Calculated properties

Crystal	Space group	System	Method	Remark	Result	experimental value
ZrV3Co2	Fmm2	-	GGA-PBEsol	-	B0 191 GPa	-
trigonal C₅Ta₂Ti₂W	P3m1	same cell size and shape as Ta₂WMo₂C₅	WC	-	DOS near EF (about ±0.2 eV) 0.599 states/eV per atom	-
rhombohedral Cd₄Mg₃S₅Se₂	R3m	-	PBEsol+D3	-	hole effective mass (harmonic mean over directions) 0.494 m₀	-
Ag2CdI4	I-42m	+2.4% biaxial strain in the (100) plane, other dimensions held	PET-OMat-S (machine-learned potential)	-	lowest zone-center optical phonon frequency (negative if imaginary) 29.01 cm-1	-
tetragonal O₄TaV	I4₁md	-	optB86b-vdW	-	DOS near EF (about ±0.4 eV) 0.389 states/eV per atom; spin polarization around the Fermi energy 99.03 %; largest on-site spin moment 1.783 Bohr magnetons	-
tetragonal BeCd₃Te₄	I4̄2m	-	PBEsol+D3(BJ)+SOC	-	theoretical Eg^dir 0.746 eV	-
trigonal O₆OsRuSr	P312	-	LDA	doubtful: it includes the strain energy of another functional's geometry	ΔEf -1.84 eV/atom	-
Cu2ZnSnS2Te2	Fmm2	at 4 GPa	r²SCAN	-	theoretical Eg 0.00 eV	-
tetragonal CoNNi₂Pt	P4/mmm	-	r2SCAN-L	not the ground state; doubtful: it includes the strain energy of another functional's geometry	ΔEf -0.01 eV/atom	-
rhombohedral Lu₂NO	R3̄m	-	r²SCAN	-	ΔEf -2.59 eV/atom	-
tetragonal AgTa₈	I4/mmm	-	EAM (force field)	without LO-TO splitting	top zone-centre optical mode 160 cm-1	-
orthorhombic InLa₂Rh₄Zn₅	Cmmm	-	r²SCAN	-	volume 18.2 Å³ per atom	-
CGaV₂ MAX phase	-	uniaxially strained by +3.6% along [112̄0]	GGA-PBEsol	-	DOS near EF (about ±0.2 eV) 0.569 states/eV per atom; E(ε) − E(0) 13.45 meV per atom; uniaxial stress (tension positive) 10.14 GPa	-
cubic Co₃Ni	Pm3̄m	at a pressure of 6 GPa	HSE	without LO-TO splitting	top zone-centre optical mode 308 cm-1	-
tetragonal Br₄Pd	I4₁md	-	PBEsol+DMFT	-	theoretical Eg 0.00 eV	-
orthorhombic lanthanum gallium oxide	-	-	r²SCAN	-	ε(0) 27.0	static permittivity 25 (distorted perovskite)
orthorhombic SSe₂Sr₃	Immm	-	r²SCAN	-	volume 29.8 Å³ per atom	-
trigonal AlGa₄InN₆	P3m1	-	LDA	-	conduction-band effective mass 0.18 m₀	-
trigonal AsB₃PSb	P3m1	uniaxially strained by -1.6% along [0001]	sX-LDA	-	theoretical Eg 0.81 eV	-
tetragonal ordered PbSe₀.₅Te₀.₅	P4/nmm	biaxially strained by +1.6% in the (001) plane	HSE	-	theoretical Eg^dir 0.916 eV; E(ε) − E(0) 6.117 meV per atom; mean in-plane stress σ∥ (positive = tensile) 1.826 GPa	unstrained PbSe0.5Te0.5 (alloy, Fm-3m): band gap 0.3 eV (300 K, optical gap)
tetragonal CdMgS₄Zn₂	P4̄2m	-	GGA-PBEsol	without LO-TO splitting	top zone-centre optical mode 356 cm-1	-
NaSr2SbO	P4/mmm	-	ωB97X	-	volume 25.1 Å³ per atom	-
MgAg3	P63/mmc	-	LDA	doubtful: it includes the strain energy of another functional's geometry	ΔEf -0.16 eV/atom	-
orthorhombic AsBiK₂Li₄	Pmm2	-	HSE	-	volume 26.2 Å³ per atom	-